{"compound": "ZrSi2N4", "space_group": "Pm", "method": "PBE", "length of lattice vector a [Å]": 7.856, "length of lattice vector b [Å]": 3.087, "unit-cell parameter c [Å]": 7.864, "mass density [g/cc]": 3.881, "average nearest-neighbour interatomic distance [Å]": 1.801, "lattice angle β of the conventional cell [deg]": 114.1}
{"compound": "tricopper germanide", "space_group": "P6̄m2", "system": "ε_biax = -0.75% in the (0001) plane", "method": "PBEsol", "length of lattice vector a [Å]": 2.671, "unit-cell parameter c [Å]": 8.247, "mass density [g/cc]": 8.582, "average nearest-neighbour interatomic distance [Å]": 2.548, "shortest center-to-vertex distance in the Cu coordination polyhedron [Å]": 2.522, "maximum first-shell bond length around copper [Å]": 2.671}
{"compound": "Cd₂ZnSe₃", "space_group": "P3m1", "method": "PBE", "length of lattice vector a [Å]": 4.259, "unit-cell parameter c [Å]": 10.50, "mass density [g/cc]": 5.305, "average nearest-neighbour interatomic distance [Å]": 2.577}
{"compound": "TbRhSi₃", "space_group": "I4mm", "method": "PBE", "length of lattice vector a [Å]": 4.176, "unit-cell parameter c [Å]": 9.824, "mass density [g/cc]": 6.708, "average nearest-neighbour interatomic distance [Å]": 2.492, "shortest center-to-vertex distance in the Si coordination polyhedron [Å]": 2.339, "maximum first-shell bond length around silicon [Å]": 2.556}
{"compound": "Zr4MoC5", "space_group": "R-3m", "system": "+0.8% uniaxial strain along [0001]", "method": "r2SCAN", "length of lattice vector a [Å]": 3.272, "unit-cell parameter c [Å]": 40.45, "mass density [g/cc]": 6.918, "average nearest-neighbour interatomic distance [Å]": 2.308, "shortest center-to-vertex distance in the Mo coordination polyhedron [Å]": 2.241, "maximum first-shell bond length around molybdenum [Å]": 2.241}
{"compound": "tetragonal lithium indate", "system": "5 GPa", "method": "PBEsol", "length of lattice vector a [Å]": 4.314, "unit-cell parameter c [Å]": 8.930, "mass density [g/cc]": 6.146, "average nearest-neighbour interatomic distance [Å]": 2.158, "shortest center-to-vertex distance in the In coordination polyhedron [Å]": 2.158, "maximum first-shell bond length around indium [Å]": 2.163, "experiment": "LiInO2 (tetragonal, α-LiFeO2 type, I41/amd) at ambient pressure: a = 4.316, c = 9.347 Å (X-ray diffraction)"}
{"compound": "Dy₃FeAlS₇", "space_group": "P6₃", "method": "PBE", "length of lattice vector a [Å]": 9.457, "unit-cell parameter c [Å]": 6.198}
{"compound": "Sn₂GeSi₃N₈", "space_group": "Pm", "system": "ε_biax = -3% in the (001) plane", "method": "PBEsol", "length of lattice vector a [Å]": 7.790, "length of lattice vector b [Å]": 2.994, "unit-cell parameter c [Å]": 8.173, "mass density [g/cc]": 4.948, "average nearest-neighbour interatomic distance [Å]": 1.781, "shortest center-to-vertex distance in the Ge coordination polyhedron [Å]": 1.809}
{"compound": "WMo₃S₃Se₅", "space_group": "P3m1", "system": "ε_biax = -1.5% in the (0001) plane", "method": "PBE+D3(BJ)", "length of lattice vector a [Å]": 3.181, "unit-cell parameter c [Å]": 25.11, "mass density [g/cc]": 7.264, "average nearest-neighbour interatomic distance [Å]": 2.458, "shortest center-to-vertex distance in the Se coordination polyhedron [Å]": 2.509, "maximum first-shell bond length around selenium [Å]": 2.527}
{"compound": "BiSb₃Se₂Te₄", "system": "nanosheet, uniaxial Δa/a0 = -0.5%, with a the shortest lattice vector", "method": "PBEsol", "length of lattice vector a [Å]": 4.163, "length of lattice vector b [Å]": 7.266, "average nearest-neighbour interatomic distance [Å]": 2.968, "separation of the outermost nuclei along the surface normal [Å]": 7.105, "shortest center-to-vertex distance in the Te coordination polyhedron [Å]": 2.938, "maximum first-shell bond length around tellurium [Å]": 3.041}
{"compound": "orthorhombic perovskite barium metatitanate", "system": "ε_biax = +2.4% in the (001) plane", "method": "PBEsol", "length of lattice vector a [Å]": 4.056, "length of lattice vector b [Å]": 5.820, "unit-cell parameter c [Å]": 5.647, "mass density [g/cc]": 5.810, "average nearest-neighbour interatomic distance [Å]": 2.070, "shortest center-to-vertex distance in the O coordination polyhedron [Å]": 1.859, "experiment": "BaTiO3 (Amm2): a = 3.981, b = 5.671, c = 5.69 Å (diffraction, on the paper's own axes); unstrained BaTiO3 (P4mm): density 6.02 g/cm³ (300 K)"}
{"compound": "Ge3Si3N8", "space_group": "C2", "system": "+0.5% uniaxial strain along [100]", "method": "PBE", "length of lattice vector a [Å]": 9.478, "length of lattice vector b [Å]": 6.667, "unit-cell parameter c [Å]": 6.637, "mass density [g/cc]": 4.603, "average nearest-neighbour interatomic distance [Å]": 1.774, "shortest center-to-vertex distance in the Ge coordination polyhedron [Å]": 1.848}
{"compound": "Ba₂CoGa₃", "space_group": "Fmmm", "method": "PBE", "length of lattice vector a [Å]": 8.951, "length of lattice vector b [Å]": 10.09, "unit-cell parameter c [Å]": 14.71}
{"compound": "Si2N2O", "space_group": "Cmc21", "system": "-1% uniaxial strain along [100]", "method": "LDA", "length of lattice vector a [Å]": 8.798, "length of lattice vector b [Å]": 5.512, "unit-cell parameter c [Å]": 4.850, "mass density [g/cc]": 2.829, "average nearest-neighbour interatomic distance [Å]": 1.660, "shortest center-to-vertex distance in the Si coordination polyhedron [Å]": 1.621, "experiment": "Si2N2O (Cmc21): a = 8.872, b = 5.492, c = 4.849 Å (diffraction, on the paper's own axes); unstrained Si2N2O (sinoite, Cmc21): density 2.84 g/cm³ (calculated density)"}
{"compound": "SnGeSi4", "space_group": "Imm2", "system": "+1% biaxial strain in the (001) plane", "method": "PBEsol", "length of lattice vector a [Å]": 4.032, "length of lattice vector b [Å]": 4.038, "unit-cell parameter c [Å]": 16.84, "mass density [g/cc]": 3.679, "average nearest-neighbour interatomic distance [Å]": 2.431, "shortest center-to-vertex distance in the Ge coordination polyhedron [Å]": 2.424}
{"compound": "rock-salt lithium chloride", "system": "3 GPa", "method": "r2SCAN", "length of lattice vector a [Å]": 4.973, "mass density [g/cc]": 2.289, "average nearest-neighbour interatomic distance [Å]": 2.487, "shortest center-to-vertex distance in the Li coordination polyhedron [Å]": 2.487, "maximum first-shell bond length around lithium [Å]": 2.487, "ΔV/V [%]": -6.784, "experiment": "LiCl (NaCl structure, Fm-3m) at ambient pressure: a = 5.14 Å (298 K); LiCl (rock-salt, Fm-3m) at ambient pressure: density 2.07 g/cm³"}
{"compound": "TiSiC₂", "space_group": "Cm", "method": "PBEsol", "length of lattice vector a [Å]": 14.15, "length of lattice vector b [Å]": 3.169, "unit-cell parameter c [Å]": 6.375, "mass density [g/cc]": 3.576, "average nearest-neighbour interatomic distance [Å]": 1.927, "lattice angle β of the conventional cell [deg]": 103.0}
{"compound": "Mg₃Zn₂O₅", "space_group": "R3̄m", "system": "-2% uniaxial deformation along [11̄00]", "method": "PBEsol", "length of lattice vector a [Å]": 2.956, "unit-cell parameter c [Å]": 36.78, "mass density [g/cc]": 5.011, "average nearest-neighbour interatomic distance [Å]": 2.084, "shortest center-to-vertex distance in the O coordination polyhedron [Å]": 2.073, "maximum first-shell bond length around oxygen [Å]": 2.146}
{"compound": "CaZn₂P₂", "space_group": "P3̄m1", "method": "PBEsol", "length of lattice vector a [Å]": 3.986, "unit-cell parameter c [Å]": 6.733, "mass density [g/cc]": 4.171, "average nearest-neighbour interatomic distance [Å]": 2.506, "shortest center-to-vertex distance in the Ca coordination polyhedron [Å]": 2.898, "maximum first-shell bond length around calcium [Å]": 2.898, "experiment": "a = 4.038, c = 6.836 Å (trigonal P-3m1 Zintl phase, powder X-ray diffraction refinement)"}
{"compound": "InAl3O6", "space_group": "R3", "method": "PBE", "length of lattice vector a [Å]": 5.005, "unit-cell parameter c [Å]": 13.46, "mass density [g/cc]": 4.976, "average nearest-neighbour interatomic distance [Å]": 1.912}
{"compound": "CoNbS₄", "system": "nanosheet", "method": "PBE", "length of lattice vector a [Å]": 3.365, "length of lattice vector b [Å]": 5.382, "average nearest-neighbour interatomic distance [Å]": 2.330, "separation of the outermost nuclei along the surface normal [Å]": 3.063, "shortest center-to-vertex distance in the S coordination polyhedron [Å]": 2.304, "maximum first-shell bond length around sulfur [Å]": 2.462}
{"compound": "RbLiCoO₂", "space_group": "Cccm", "method": "PBE+U", "length of lattice vector a [Å]": 9.173, "length of lattice vector b [Å]": 9.337, "unit-cell parameter c [Å]": 6.636}
{"compound": "SnGe2N4", "space_group": "R3m", "system": "+2.4% biaxial strain in the (0001) plane", "method": "PBE", "length of lattice vector a [Å]": 6.214, "unit-cell parameter c [Å]": 14.90, "mass density [g/cc]": 6.399, "average nearest-neighbour interatomic distance [Å]": 2.030, "shortest center-to-vertex distance in the N coordination polyhedron [Å]": 1.991, "maximum first-shell bond length around nitrogen [Å]": 2.178}
{"compound": "Hf3Nb3C4", "space_group": "P3m1", "system": "at 8 GPa", "method": "r2SCAN", "length of lattice vector a [Å]": 3.169, "unit-cell parameter c [Å]": 15.62, "mass density [g/cc]": 10.54, "average nearest-neighbour interatomic distance [Å]": 2.187, "shortest center-to-vertex distance in the Nb coordination polyhedron [Å]": 2.150, "maximum first-shell bond length around niobium [Å]": 2.156}